Calculated properties

Experimentally, unstrained Sb2O3 (Fd-3m) has a volume of 17.10 Å³/atom (diffraction). With MACE-MPA-0+D3(BJ) (machine-learned potential), we obtain for Sb2O3 (Fd-3m) (-0.5% biaxial strain in the (001) plane) a cell volume per atom of 17.4 Å³/atom.
With SevenNet-0 (machine-learned potential), we obtain for W5Mo2N7 (P-6m2) (+1.5% shear strain between [0001] and [11-20]) a ΔE vs. the undeformed cell of 0.173 meV per atom and a shear stress τ of 0.425 GPa.
Calculations on intermetallic TiAuCu2 (P4/mmm) with PBEsol yield a cell volume per atom of 14.1 Å³/atom.
Calculations on ZrHf3C3N (Pmmm) with MACE-MPA-0 (machine-learned potential) yield an E_form of -1.23 eV per atom.
With PBEsol, we obtain for thiospinel Co2ZnS4 (uniaxially strained by +3% along [001]) a crystallographic density Dx of 4.783 g/cm3, an average distance from each atom to its closest neighbor of 2.247 angstrom, a shortest S–neighbor distance in the first coordination shell of 2.233 angstrom, a longest S bond length in the first coordination shell of 2.328 angstrom and an average transverse strain of -0.951 %.
In experiments on TaN (P63/mmc), the volume is 9.89 Å³/atom (diffraction). Calculations on TaN (tantalum nitride) (P63/mmc) with optB88-vdW yield a cell volume per atom of 10.8 Å³/atom.
Calculations on Ba2InNbO6 (barium indium niobium oxide) (P4/mmm) ((001) in-plane biaxial strain of +1%) with r²SCAN (remark: doubtful) yield an average electron effective mass of 0.47 m₀.
Calculations on TiMoCS (P-6m2) with MACE-MPA-0 (machine-learned potential) yield an E_form of -0.79 eV per atom.